Simulation summary

When BaNiOSe in Cmcm, orthorhombic is calculated with DFT-PBE, the a is 4.104 Å, the b is 12.83 Å, the c is 6.235 Å, the mass per unit volume is 5.888 g/cm3, the mean nearest-neighbour (NN) spacing is 2.284 Å and the shortest center-to-vertex distance in the Se coordination polyhedron is 2.351 Å.
When Pd<sub>6</sub>GeSi<sub>2</sub> in P-6, hexagonal is calculated with DFT-PBE, the a is 6.621 Å, the c is 3.503 Å, the mass per unit volume is 9.581 g/cm3, the mean nearest-neighbour (NN) spacing is 2.502 Å, the shortest center-to-vertex distance in the Pd coordination polyhedron is 2.456 Å and the longest Pd bond length in the first coordination shell is 2.954 Å.
When Na<sub>2</sub>CuF<sub>4</sub> in P2<sub>1</sub>/c, monoclinic (+3% uniaxial strain parallel to [010]) is calculated with DFT-PBE, the a is 3.331 Å, the b is 9.709 Å, the c is 5.673 Å, the mass per unit volume is 3.363 g/cm3, the mean nearest-neighbour (NN) spacing is 2.053 Å and the shortest center-to-vertex distance in the Na coordination polyhedron is 2.315 Å. Experiment gives Na2CuF4 (P21/c) a = 3.267 Å (single crystal, single-crystal X-ray diffraction, on the paper's own axes).
When HfMoPt<sub>8</sub> in P-1, triclinic (+1.2% uniaxial strain parallel to [001]) is calculated with DFT-PBEsol, the a is 4.818 Å, the b is 4.827 Å, the c is 7.451 Å, the mass per unit volume is 19.78 g/cm3, the mean nearest-neighbour (NN) spacing is 2.742 Å and the shortest center-to-vertex distance in the Mo coordination polyhedron is 2.751 Å.